Simulation summary

Within optB88-vdW, Al4CO4 (Cmc21) (remark: doubtful: it includes the strain energy of another functional's geometry) is found to have a formation energy of -2.50 eV per atom. Experiment gives it a formation enthalpy of -2303 kJ/mol (powder, 298.15 K, vapour pressure measurements).

the tetragonal Ru₂Ir₃Zn (110) surface (No. 123) (5.7 Å thin film) was studied in HSEsol, where its density of states within about 0.2 eV of the Fermi level equals 0.827 states/eV per atom.